- LaFeCuAl5 intermetallic in Imm2, +2.25% shear deformation between [001] and [010]: MACE-MPA-0 (machine-learned potential) energy relative to the unstrained structure 1.290 meV atom⁻¹, shearing stress 1.050 GPa
- Cu4PbSiS4Se2 in Cm, -3.6% equibiaxial strain in (001): r2SCAN calculated energy band gap 0.0 eV
- HfZr3SnO10 in R3m: HSE06 calculated minimum direct energy gap 4.737 eV
- C12H11Cl3CoN6 in P-1: LDA maximum local spin moment 2.475 μB
- Ta2TiSi3C6 in P3m1: PET-MAD-S 1.6 (machine-learned potential) volume 12 Å³/atom
- MgBe3Se4 (magnesium beryllium selenide) in P-43m, -3% equibiaxial strain in (001): B1WC calculated minimum direct energy gap 3.305 eV, energy relative to the unstrained structure 12.53 meV atom⁻¹, average in-plane normal stress (+ tensile, − compressive) -3.601 GPa
- HfTi2VO8 (hafnium titanium vanadium oxide) in C222, +1.6% (100) biaxial strain, out-of-plane dimension fixed: LDA magnetization M 0.1 μB per atom
- Ir2Ni2Ge3Si in Pm, -1.5% equibiaxial strain in (010): PET-MAD-S 1.6 (machine-learned potential) energy relative to the unstrained structure 5.400 meV atom⁻¹, average in-plane normal stress (+ tensile, − compressive) -3.852 GPa
- Hf2ZrSe3Te3 in P3m1, with the lattice vectors of Hf2TiSe3Te3: HSE06+D3(BJ) calculated energy band gap 0.0 eV
- LaCrC2 (lanthanum chromium carbide) in Amm2, ferromagnetic alignment: AM05 maximum local spin moment 1.071 μB
- NbAu5 in Cmmm, -1% biaxial strain in the (001) plane: r2SCAN density of states within about 0.2 eV of the Fermi energy 0.833 states/eV per atom, energy relative to the unstrained structure 0.935 meV atom⁻¹, average in-plane normal stress (+ tensile, − compressive) -0.848 GPa
- NbMo2Ni intermetallic in R-3m: RPA@r2SCAN formation enthalpy 0.3 eV atom⁻¹
- PtTl2F6 in P-3m1, -3% uniaxial strain along [1-100]: r2SCAN calculated minimum direct energy gap 2.617 eV
- ZrV3Se8 (zirconium vanadium selenide) in R-3m: rev-vdW-DF2 density of states within about 0.4 eV of the Fermi energy 0.619 states/eV per atom, spin polarisation near the Fermi level 39.26 %, maximum local spin moment 0.944 μB
- Pb2CdSnS4 (lead cadmium tin sulfide) in P4/mmm: PBEsol density of states within about 0.4 eV of the Fermi energy 0.065 states/eV per atom, total energy with respect to the P4mm-ordered phase 11.99 meV atom⁻¹
- Ba4Hf3Se10 in I4/mmm: evGW@r2SCAN calculated energy band gap 1.0 eV
- CaGa4O7 (calcium gallium oxide) in C2/c, +1.5% strain along [010], no Poisson relaxation: r2SCAN (remark: doubtful) hole eff. mass (directional harmonic avg.) 1.817 m_e
- indium tungstate in Pbcn: GW (G0W0@r2SCAN) calculated energy band gap 7.1 eV
- Cu3AsTe4 in Pmn21: PET-MAD-S 1.6 (machine-learned potential) formation enthalpy -0.1 eV atom⁻¹
- Ca2Ni4AgP3 (calcium nickel silver phosphide) in P-4m2: PBEsol single-crystal elastic constant C44 36.09 GPa, Poisson's ratio (Hill) 0.365, longitudinal wave speed cL in a polycrystal 5.568 km/s, aggregate shear-wave velocity VS 2.566 km/s, θD from the mean sound velocity 351.2 K
- Au8Ag intermetallic in I4/mmm, +0.5% axial strain in the [110] direction: PET-OMat-S (machine-learned potential) volume 18 Å³/atom
- Sn2Pt2S6TeSe in P1: rVV10 formation enthalpy -0.4 eV atom⁻¹
- CaFeSb2 (calcium iron antimonide) in P4/nmm, pressure: 1 GPa: PBEsol a 4.252 Å, c-axis lattice parameter 9.845 Å, crystallographic density Dx 6.334 g/cm3, average nearest-neighbor distance ⟨dNN⟩ 2.812 Å, min. Ca–1NN distance 3.197 Å, longest Ca–neighbour distance in the first coordination sphere 3.263 Å
- GeSe3 in P21/m: HSEsol calculated minimum direct energy gap 0.498 eV
- Sc8Ru2ZnCd in I4/mmm: PET-OMat-S (machine-learned potential) bulk modulus 69 GPa
- B3AlNAs3 in P3m1: PBEsol density of states within about 0.2 eV of the Fermi energy 0.270 states/eV per atom
- YCuTe2 in C2/m: HSE06 calculated energy band gap 1.2 eV [experiment: YCuTe2 (low-temperature trigonal, P-3m1): band gap 0.6 eV (ceramic)]
- MnAg2Ga intermetallic in P4/mmm: PET-OMat-S (machine-learned potential) Voigt–Reuss–Hill shear modulus 24.76 GPa, Hill Young's modulus EH 67.64 GPa, single-crystal elastic constant C11 99.44 GPa, single-crystal elastic constant C12 84.67 GPa, single-crystal elastic constant C13 68.93 GPa, single-crystal elastic constant C33 113.3 GPa
- double perovskite Sc2MnNiO6: PBEsol magnetization M 0.5 μB per atom
- ruthenium tetroxide in C2/c, -2% equibiaxial strain in (100): HSE06+D3(BJ) calculated energy band gap 3.4 eV
- Zr6PdSe2 (zirconium palladium selenide) in P-62m: PBEsol (remark: without LO-TO splitting) maximum zone-center phonon frequency (no LO-TO splitting) 234 cm⁻¹
- Mg3Hg2Se5 in I-4m2: r2SCAN me* 0.14 m_e